Computed values

rhombohedral TiTa₄ (R3̄m), (0001) biaxial strain, ε∥ = -3.6%, ε⊥ = 0; DFT (r2SCAN); mean distance to the nearest neighbour: 2.758 Å; shortest distance from Ta to its first shell of neighbours: 2.754 Å; longest distance from Ta to its first shell of neighbours: 2.887 Å
ScHfAl4 (F-43m); DFT (PBEsol); Poisson's ratio (Hill average): 0.174; longitudinal speed of sound in a polycrystal: 6.574 km/s; transverse speed of sound in a polycrystal: 4.131 km/s; elastic Debye temperature: 523.8 K
monoclinic InGa₂Al₃As₄Sb₂ (Cm), -3% uniaxial strain parallel to [100]; DFT (r2SCAN); longest distance from Sb to its first shell of neighbours: 2.751 Å; mean transverse strain: 0.794 %
MgLaAg2Zn2 (P-3m1); rSCAN; density of states within about 0.2 eV of the Fermi level: 0.649 states/eV per atom
rhombohedral Lu₂AsBi (R3̄m), +1.2% isotropic strain within the (0001) plane; hybrid DFT (HSE06); volume: 27 Å³/atom
tetragonal Hf₄ZrRh (P4/mmm); HISS; density of states within about 0.2 eV of the Fermi level: 0.680 states/eV per atom
orthorhombic InGa₃NP₂As (Pmm2), -1.5% isotropic strain within the (001) plane; MACE-MPA-0 (machine-learned potential); volume: 20 Å³/atom
tetragonal Ni₂CuAl (I4/mmm), -1% isotropic strain within the (001) plane; hybrid DFT (HSE06); lowest optical phonon at the zone centre (negative if imaginary): 197.5 cm⁻¹
triclinic NiSe₆IBr (P1); PBE0 (remark: doubtful: it includes the strain energy of another functional's geometry); energy of mixing from NiSe6Br2 and NiSe6I2 in the P-1 structure: 1.809 meV/atom
cubic AgCoP (F4̄3m); WC; density of states within about 0.2 eV of the Fermi level: 0.826 states/eV per atom; mean Fermi velocity: 4.043 10⁵ m/s; spin polarisation near the Fermi level: -18.97 %; largest spin moment on one atom: 0.942 μB
rhombohedral Cu₂InN (R3̄m); HSE03; density of states within about 0.2 eV of the Fermi level: 0.354 states/eV per atom; mean Fermi velocity: 7.359 10⁵ m/s
CrGa2O4 (P-3m1); LDA+U; magnetic moment: 0.5 μB/atom
trigonal LaAuSb (P3m1); PET-MAD-S 1.6 (machine-learned potential); elastic constant C44: 31.20 GPa; Poisson's ratio (Hill average): 0.309; longitudinal speed of sound in a polycrystal: 3.176 km/s; transverse speed of sound in a polycrystal: 1.670 km/s; elastic Debye temperature: 184.5 K
tetragonal Ag₂MgZnAs₂ (P4̄m2); GAM; volume: 22 Å³/atom
tetragonal Sc₃Li₂Zn (P4/mmm); DFT (PBEsol); density of states within about 0.2 eV of the Fermi level: 1.269 states/eV per atom; shear modulus (Hill average): 24.73 GPa; Young's modulus (Hill average): 62.98 GPa; elastic constant C11: 70.29 GPa; elastic constant C12: 41.97 GPa; elastic constant C13: 35.45 GPa
tetragonal B₂PSb (P4̄m2); DFT (PBEsol); volume: 14 Å³/atom
VGeO4 (I-4); DFT (PBEsol); calculated band gap: 0.0 eV
cubic Ga₃AlN₄ (P4̄3m), +0.8% uniaxial strain parallel to [001]; rev-vdW-DF2; calculated smallest direct gap: 2.310 eV [measured: Ga3AlN4 (alloy, P63mc): band gap 3.95 eV (film, 106 nm, 300 K, spectroscopic ellipsometry)]
trigonal Ti₂Zr₃WC₃ (P3m1), at the lattice parameters of Ti₂Ta₃WC₃; DFT-LDA; density of states within about 0.2 eV of the Fermi level: 0.853 states/eV per atom
monoclinic Sc₂S₃ (C2/m); DFT (PBEsol); lowest optical phonon at the zone centre (negative if imaginary): 129.4 cm⁻¹
orthorhombic V₄Ni (Fmmm); DFT (r2SCAN); lattice constant a: 4.195 Å; lattice constant b: 4.188 Å; lattice constant c: 14.42 Å; density: 6.881 g/cm³; mean distance to the nearest neighbour: 2.538 Å; mean distance from Ni to its 14 nearest neighbours: 2.705 Å
D019 Mn₃Ge, +0.8% isotropic strain within the (0001) plane; r2SCAN-L; magnetic moment: 2.4 μB/atom [measured: unstrained Mn3Ge (D0_22, I4/mmm): saturation moment per atom 0.23 μB (298 K, composition Mn3.4Ge)]
monoclinic Zn₃AsBr₂Cl (Pm); DFT (r2SCAN); calculated band gap: 1.7 eV
tetragonal Al₄Nb₇Mo (I4/mmm); BEEF-vdW; calculated band gap: 0.0 eV
monoclinic TiSn₃Te₄S₄ (P2/m); r2SCAN+rVV10; formation energy: -0.5 eV/atom
SnPb2CGe2 (I-4m2); DFT (r2SCAN); volume: 26 Å³/atom
BaSr3Te2Br4 (Pm); rVV10 (remark: doubtful); electron effective mass: 0.52 m_e
monoclinic Pb₂Ge₃C (Cm), at the lattice parameters of Sn₂Ge₃C; hybrid DFT (HSE06); calculated band gap: 0.0 eV
monoclinic BiGaO₃ (Cm); r2SCAN+D4; electron effective mass: 0.38 m_e
BaB2SnO6 (R-3), -1.5% biaxial strain in the (0001) plane, other dimensions held; hybrid DFT (HSE06); calculated band gap: 5.9 eV
trigonal AuAgCl₆ (P312), +2.25% [0001]/[11̄00] shear strain; DFT (PBEsol); energy relative to the unstrained cell: 0.346 meV/atom; shear stress: 0.210 GPa
orthorhombic WMoRh₂ (Pmmm); DFT (r2SCAN); volume: 15 Å³/atom